Computed values

r²SCAN predicts that Ca2SrWO6 in C2/m, No. 12 has a density of 5.298 g/cm³, a mean distance to the nearest neighbour of 2.055 Å, a lattice constant a of 9.886 Å, a lattice constant b of 5.827 Å, a lattice constant c of 5.754 Å and a β of the conventional cell of 122.2 °. PET-OMat-S (machine-learned potential) gives HgP2 in Pna2_1, No. 33 ([001] axis strained by +1.5%, remaining dimensions unchanged) an energy relative to the unstrained cell of 1.346 meV/atom and a uniaxial stress, positive in tension of 1.194 GPa. GGA-PBEsol gives CuGeBi in P3m1, No. 156 (remark: doubtful) a lattice constant c of 4.419 Å. PET-OMat-S (machine-learned potential) gives Ti3Cu2Zn in P4/mmm, No. 123 an elastic constant C44 of 71.58 GPa, a Poisson's ratio (Hill average) of 0.339, a longitudinal speed of sound in a polycrystal of 5.257 km/s, a transverse speed of sound in a polycrystal of 2.597 km/s and an elastic Debye temperature of 352.6 K. r²SCAN gives Ac2NSeI in C2/m, No. 12 a lattice constant a of 16.65 Å, a lattice constant b of 4.297 Å, a lattice constant c of 9.996 Å, a density of 6.987 g/cm³, a mean distance to the nearest neighbour of 2.824 Å and a β of the conventional cell of 116.4 °. PET-MAD-S 1.6 (machine-learned potential) gives CaZnGe in F-43m a formation energy of -0.4 eV per atom. LDA predicts that ordered Zr2Sn0.25Ge0.75 in I4mm, No. 107 (remark: doubtful: it includes the strain energy of another functional's geometry) has an energy of mixing from Zr2Ge and Zr2Sn in the P4/nmm structure of 17.41 meV/atom. GGA-PBEsol predicts that Li3CaRu2Ga6 in R3m, No. 160 has a longitudinal speed of sound in a polycrystal of 5.160 km/s, a transverse speed of sound in a polycrystal of 2.952 km/s and an elastic Debye temperature of 383.1 K. r²SCAN predicts that SbRh3 in Pm-3m, No. 221 ((001) in-plane biaxial strain of -1.2%) has a density of states within about 0.2 eV of the Fermi level of 0.470 states/eV per atom, a mean Fermi velocity of 3.736 10⁵ m/s, an energy relative to the unstrained cell of 5.025 meV/atom and a mean in-plane stress, positive in tension of -4.526 GPa. GGA-PBEsol gives coloradoite (HgTe) (at 4 GPa) a volume of 32 Å³ per atom. In the lab, HgTe (F-43m) at ambient pressure shows a volume of 33.70 Å³/atom (diffraction). GGA-PBEsol predicts that LaCuSn in P6_3mc, No. 186 has an elastic constant C33 of 66.93 GPa, an elastic constant C44 of 57.19 GPa, a Poisson's ratio (Hill average) of 0.265, a longitudinal speed of sound in a polycrystal of 4.057 km/s, a transverse speed of sound in a polycrystal of 2.293 km/s and an elastic Debye temperature of 264.4 K. HISS gives KF2H in P6_3/mmc, No. 194 a theoretical smallest direct gap of 9.762 eV. MACE-MPA-0 (machine-learned potential) predicts that CaPdAl6 in P4/mmm, No. 123 has a shear modulus (Hill average) of 34.74 GPa, a Young's modulus (Hill average) of 90.24 GPa, an elastic constant C11 of 112.5 GPa, an elastic constant C12 of 44.47 GPa, an elastic constant C13 of 59.70 GPa and an elastic constant C33 of 124.9 GPa. GGA-PBEsol predicts that TaVIr6Al4 in I4/mmm, No. 139 has a bulk modulus of 265 GPa. optB86b-vdW gives PbHg2TeSSe in P21 (remark: doubtful: it includes the strain energy of another functional's geometry) a formation energy of -0.2 eV per atom. HSE predicts that TiVTa2O8 in Imm2 has a volume of 11 Å³ per atom. GGA-PBEsol gives MgZnS2 in Pna21 (-0.5% biaxial strain in the (001) plane) an energy relative to the unstrained cell of 0.380 meV/atom and a mean in-plane stress, positive in tension of -0.587 GPa. PET-MAD-S 1.6 (machine-learned potential) predicts that PtAuAl4 in P4/mmm, No. 123 has a volume of 18 Å³ per atom. GGA-PBEsol predicts that Al5As4Sb in I-4 has a long-wavelength refractive index (mean over directions) of 3.187. HSE gives Hf5Au in P4/mmm, No. 123 a volume of 22 Å³ per atom. r²SCAN gives NiAu2AgIn in P3m1, No. 156 a density of 12.25 g/cm³, a mean distance to the nearest neighbour of 2.658 Å, a lattice constant a of 4.366 Å, a lattice constant c of 5.545 Å and a mean distance from the Ni site to its 11 nearest neighbours of 2.781 Å. HSE06+D3(BJ) gives HfTiSe2Te2 in Pm a density of states within about 0.2 eV of the Fermi level of 0.184 states/eV per atom. HSE predicts that NaLiCuPS4 in I-4, No. 82 has a formation energy of -0.8 eV per atom. HISS gives In3Ga2Al2As7 in I-4m2, No. 119 an elastic constant C13 of 53.64 GPa, an elastic constant C33 of 112.0 GPa, an elastic constant C44 of 53.06 GPa, a Poisson's ratio (Hill average) of 0.260, a Vickers hardness (empirical estimate) of 6.304 GPa and a longitudinal speed of sound in a polycrystal of 5.022 km/s.